Simulation summary

* titanium tantalum aluminum carbide (TiTa₃Al₂C₂) [P3m1]: DFT (PBEsol) calculated density 9.941 g/cm³, mean nearest-neighbor separation 2.316 Å, lattice constant a 3.054 Å, cell parameter along the c axis 13.83 Å, mean Ta-site bond distance (CN = 3) 2.165 Å
* B1 tantalum carbide, -1.6% (001) biaxial strain: DFT (PBE) cell volume per atom 10.9 Å³ per atom; vs experiment: unstrained TaC (Fm-3m): volume = 11.04 Å³/atom (diffraction)
* AlB2N2P [P3m1], -3% biaxial strain in the (0001) plane: DFT (r2SCAN) cell volume per atom 9.1 Å³ per atom
* rock-salt calcium telluride [Fm3̄m]: hybrid DFT (HSE06) computed direct band gap 3.499 eV